First-principles data

GaB<sub>2</sub>NSb<sub>2</sub> (space group P3m1) | DFT-LDA | atomic volume: 15.6 Å³/atom
Zr<sub>6</sub>Ti<sub>4</sub>MgAg (space group I4/mmm) | DFT (PBEsol) | density of states N(E) averaged over approximately E<sub>F</sub> ± 0.4 eV: 1.125 states/eV per atom
ZnTe, +1.5% uniaxial strain along [111] | r2SCAN meta-GGA | atomic volume: 28.8 Å³/atom; vs lab value: unstrained ZnTe (F-43m): volume 28.22 Å³/atom (diffraction)
beta-MnB | DFT (PBEsol) | min. optical phonon freq. at Γ (imag. as negative): 239.4 cm-1
orthorhombic CdSrO2 (space group Pnma, no. 62) | r2SCAN meta-GGA | calculated band gap: 1.21 eV
LaNi<sub>2</sub>As<sub>2</sub> (space group P-3m1) | DFT (PBEsol) | calculated band gap: 0.00 eV
InSb | LAK | atomic volume: 37.6 Å³/atom; vs lab value: volume 33.98 Å³/atom (diffraction)
Mg<sub>3</sub>V<sub>2</sub>O<sub>8</sub> (space group R-3m) | r2SCAN meta-GGA | unit-cell edge length a: 5.992 Å | length of lattice vector c: 13.73 Å | crystal density: 3.534 g/cc | average nearest-neighbor distance: 1.791 Å; vs lab value: Mg3V2O8 (orthorhombic, Cmce): density 3.473 g/cm³ (calculated from X-ray cell)
Ca<sub>2</sub>PtO<sub>4</sub> (space group Imma) | DFT (PBEsol) (remark: without LO-TO splitting) | highest-frequency Γ mode without LO–TO splitting: 626 cm-1
SrLaRh2N2 (space group P-4m2) | PET-OMat-S (machine-learned potential) | atomic volume: 18.5 Å³/atom
L12 CrPt<sub>3</sub>, +0.75% biaxial strain in the (001) plane | r2SCAN meta-GGA | atomic volume: 14.9 Å³/atom; vs lab value: unstrained CrPt3 (Pm-3m): volume 14.52 Å³/atom (diffraction)
LiInTe<sub>2</sub> (space group P-3m1), at 2 GPa | HSE06 hybrid DFT | min. optical phonon freq. at Γ (imag. as negative): 91.25 cm-1
ordered KBaAs<sub>0.5</sub>P<sub>0.5</sub> (space group P-4m2) | PET-OMat-S (machine-learned potential) (remark: without LO-TO splitting) | highest-frequency Γ mode without LO–TO splitting: 179 cm-1
ordered ZrSSe<sub>0.5</sub>Te<sub>0.5</sub> (space group P3m1), +1.5% biaxial strain in the (0001) plane | r2SCAN meta-GGA | density of states N(E) averaged over approximately E<sub>F</sub> ± 0.2 eV: 0.223 states/eV per atom
AlN (space group R3m) | DFT (PBEsol) | min. optical phonon freq. at Γ (imag. as negative): 136.2 cm-1 | average high-frequency dielectric constant: 4.634 | directionally averaged long-wavelength refractive index: 2.153 | signed birefringence (n<sub>ε</sub> − n<sub>ω</sub>): 0.023; vs lab value: AlN (P63mc): electronic permittivity 4.6; AlN (wurtzite, P63mc): refractive index 2.15 (300 K, infrared)
ordered In<sub>0.4</sub>Al<sub>0.6</sub>N (space group R-3m), -1% uniaxial strain along [11-20] | HSE06 hybrid DFT | calculated band gap: 3.59 eV
Ag<sub>2</sub>CuAsSe<sub>4</sub> (space group I-4) | TASK (remark: doubtful: the gap is so narrow that the bands may be crossed or inverted) | calculated band gap: 0.12 eV
YInSiGeO<sub>7</sub> (space group P1) | SCAN | calculated band gap: 3.95 eV
Pd<sub>6</sub>Ge<sub>2</sub>Si (space group P-6) | HSE06 hybrid DFT | calculated band gap: 0.00 eV
SiGe (space group Pmma) | GFN1-xTB (tight binding) | calculated band gap: 0.00 eV; vs lab value: Si0.5Ge0.5 (alloy, amorphous): optical gap 1.45 eV (film, hydrogenated a-Si,Ge:H, about 50 at.% Ge, glow discharge, Tauc plot)
Ti<sub>3</sub>MoAl<sub>2</sub> (space group P-3m1) | EAM (force field) | elastic stiffness coefficient c<sub>44</sub>: 24.75 GPa | ν (Hill average): 0.365 | polycrystalline longitudinal sound velocity: 5.611 km/s | transverse elastic wave velocity in the polycrystal: 2.586 km/s | θ<sub>D</sub> from the mean sound velocity: 333.0 K
Cd2Zn3S3Se2 (space group Imm2), +3% biaxial strain in the (010) plane, other dimensions held | DFT (PBEsol) (remark: doubtful) | static k value: 11.1
Nb<sub>2</sub>GaC MAX phase | HSE06 hybrid DFT | atomic volume: 14.3 Å³/atom
ordered SrAgP<sub>0.5</sub>As<sub>0.5</sub> (space group P-6m2), at 4 GPa | PET-MAD-S 1.6+D3(BJ) (machine-learned potential) (remark: without LO-TO splitting) | highest-frequency Γ mode without LO–TO splitting: 249 cm-1